Calculated properties

Calculations on MnPd5 (Cmmm) with r2SCAN meta-GGA yield a volume of 14.9 Å³ per atom. Calculations on gamma-sodium ferrite with HSE06 hybrid DFT yield a volume of 14.0 Å³ per atom. Experiment gives NaFeO2 (Pna21) a volume of 13.60 Å³/atom (diffraction). With r2SCAN meta-GGA, we obtain for Sc3TiN4 (Cmmm) a volume of 10.8 Å³ per atom. With r2SCAN meta-GGA, we obtain for La31Ti (Pm-3m) a volume of 37.2 Å³ per atom. With r²SCAN+rVV10, we obtain for Cu2HgGeTe2Se2 (C2) a volume of 25.4 Å³ per atom. With r²SCAN+rVV10, we obtain for Bi24PtSb7S48 (P1) a volume of 26.1 Å³ per atom. With r²SCAN+rVV10, we obtain for SrPt4As6 (C2/c) a volume of 19.6 Å³ per atom. Calculations on MoPd4 (R-3m) with r2SCAN meta-GGA yield a volume of 15.0 Å³ per atom. Calculations on NbSi (Cmcm) with r2SCAN meta-GGA yield a volume of 15.3 Å³ per atom. With r²SCAN+rVV10, we obtain for KSO2Br (Pmmn) a volume of 21.8 Å³ per atom. With r²SCAN+U, we obtain for MgVSi2O6 (C2/c) a volume of 10.3 Å³ per atom. With r2SCAN meta-GGA, we obtain for Nb5In (P4/mmm) a volume of 18.6 Å³ per atom. Calculations on Cs8Cd7In8ReF48 (Cm) with r2SCAN meta-GGA yield a volume of 17.9 Å³ per atom. With r2SCAN meta-GGA, we obtain for Y15VO16(O2)8 (Cm) a volume of 12.7 Å³ per atom. Calculations on PdRh2Nb4Te12 (C2/m) with r²SCAN+rVV10 yield a volume of 26.7 Å³ per atom. With r2SCAN meta-GGA, we obtain for NaIn7Nb8F48 (R-3) a volume of 19.0 Å³ per atom.